| formula | symmetry | system | method | remark | result | lab value |
|---|---|---|---|---|---|---|
| zinc-blende carborundum | - | +0.5% (001) biaxial strain | PBE | - | energy relative to the unstrained structure 0.671 meV atom⁻¹; half-trace of the in-plane stress tensor (compression negative) 2.096 GPa | - |
| Li2TaSbO6 | R-3, rhombohedral | - | SevenNet-0 (machine-learned potential) | - | polycrystalline shear modulus in the Voigt-Reuss-Hill approximation 89.21 GPa; E_Hill 219.8 GPa; second-order elastic constant C11 245.2 GPa; second-order elastic constant C12 56.10 GPa; second-order elastic constant C13 96.23 GPa; second-order elastic constant C33 247.0 GPa | - |
| In2AlP2As | P3m1, trigonal | -1.5% (0001) biaxial strain | GW (G0W0 from PBE) | - | calculated VBM–CBM gap 1.45 eV | - |
| bcc nickel | - | - | PBE | - | magnetization M 0.56 Bohr magnetons per atom | Ni (bcc, Im-3m): saturation moment per atom 0.52 μB (film under 3.5 nm thick on GaAs(001)) |
| CdInAlO4 | Imma | - | PBE | - | E_form -1.89 eV per atom | - |
| V2Se3Te | - | nanosheet, ε_biax = +2.4% in plane | PBEsol | doubtful | electron affinity χ 5.12 eV | - |
| MoPdGe | P4/nmm | - | PET-OMAD-S (machine-learned potential) | - | wavenumber of the lowest-lying optical phonon at the Brillouin zone centre (negative if imaginary) 73.92 cm-1 | - |
| Sr2ZrVO6 | P4/mmm, tetragonal | - | PBE | - | volume per atom 13.0 A^3/atom | - |
| FeAlO3 | R-3, rhombohedral | - | r2SCAN | - | magnetization M 0.00 Bohr magnetons per atom | FeAlO3 (orthorhombic, Pna21): saturation moment per atom 0.08 μB (powder, approximate, spontaneous magnetization per Fe) |
| ZrSi4C5 | P3m1, trigonal | - | PBEsol | - | volume per atom 11.4 A^3/atom | - |
| HgFI | P-4m2, tetragonal | - | SevenNet-l3i5+D3(BJ) (machine-learned potential) | - | volume per atom 28.3 A^3/atom | - |
| AuCu3-type ScPd3 | - | - | PBE | - | volume per atom 16.1 A^3/atom | volume 15.50 Å³/atom (diffraction) |